Computed values

[WC] Ti3Cu4 intermetallic (I4/mmm, #139): density of electronic states g(E) within roughly 0.4 eV on either side of the Fermi level = 0.581 states/eV per atom, spin polarization near E_F = 3.13 %, largest single-site spin moment (m_max) = 0.330 μB; vs measured: ordered moment = 0.17 μB (single crystal, for Ti, 5 K, single-crystal neutron diffraction)
[vdW-DF2] cubic Laves phase PuPt2: density of electronic states g(E) within roughly 0.4 eV on either side of the Fermi level = 2.065 states/eV per atom, spin polarization near E_F = 77.18 %, largest single-site spin moment (m_max) = 5.202 μB
[hybrid DFT (HSE06)] Au3Cu intermetallic (Pm-3m, #221), Cd_{Au} center, substituted fraction x = 1/24: density of electronic states g(E) within roughly 0.4 eV on either side of the Fermi level = 0.249 states/eV per atom
[rVV10] 6R-TaS2 (R3m, #160), Si_{S} center (site 3 of 4), substituted fraction x = 1/16: density of electronic states g(E) within roughly 0.4 eV on either side of the Fermi level = 0.576 states/eV per atom
[hybrid DFT (HSE06)] Sc3InC (scandium indium carbide) (R-3m, #166), P_{C} center, substituted fraction x = 1/7: density of electronic states g(E) within roughly 0.4 eV on either side of the Fermi level = 0.197 states/eV per atom
[WC] Co2NiAgAl4 intermetallic (C2/m, #12): density of electronic states g(E) within roughly 0.4 eV on either side of the Fermi level = 0.481 states/eV per atom
[DFT (r2SCAN)] Zn2Ga intermetallic (I4/mmm, #139), neutral N_{i} center, calculated in a cell of 27 atoms: density of electronic states g(E) within roughly 0.4 eV on either side of the Fermi level = 0.249 states/eV per atom
[DFT (r2SCAN)] Zr2ZnN (zirconium zinc nitride) (P63/mmc, #194), B_{N} center, x_B = 5.56%: density of electronic states g(E) within roughly 0.4 eV on either side of the Fermi level = 0.482 states/eV per atom
[DFT (PBEsol)] Y5N (R-3m), C substituting for N, 1 in 4: density of electronic states g(E) within roughly 0.4 eV on either side of the Fermi level = 1.094 states/eV per atom
[DFT (PBEsol)] D022 TiAl3 (I4/mmm, #139), Ru_{Al} center (site 2 of 2), substituted fraction x = 1/27: density of electronic states g(E) within roughly 0.4 eV on either side of the Fermi level = 0.513 states/eV per atom
[GAM] BaMg4In8 (C2/m), neutral In-on-Mg antisite (site 1 of 2), 26-atom cell: density of electronic states g(E) within roughly 0.4 eV on either side of the Fermi level = 0.414 states/eV per atom
[DFT (PBEsol)] Zr6CuTe2 (zirconium copper telluride) (P31m, #157), S_{Te} center, substituted fraction x = 1/12: density of electronic states g(E) within roughly 0.4 eV on either side of the Fermi level = 0.709 states/eV per atom
[r2SCAN+SOC] ZrCuGe2 (P4/nmm): density of electronic states g(E) within roughly 0.4 eV on either side of the Fermi level = 0.363 states/eV per atom
[DFT (r2SCAN)] La3SnO (lanthanum tin oxide) (R-3m, #166), Cl_{O} center, substituted fraction x = 1/7: density of electronic states g(E) within roughly 0.4 eV on either side of the Fermi level = 0.915 states/eV per atom
[r2SCAN+SOC] NbWSi3C5 (P3m1, #156), neutral V_{Si} center (site 3 of 3), calculated in a cell of 40 atoms: density of electronic states g(E) within roughly 0.4 eV on either side of the Fermi level = 0.309 states/eV per atom
[DFT (r2SCAN)] Hf2Si (I4/mcm): density of electronic states g(E) within roughly 0.4 eV on either side of the Fermi level = 0.410 states/eV per atom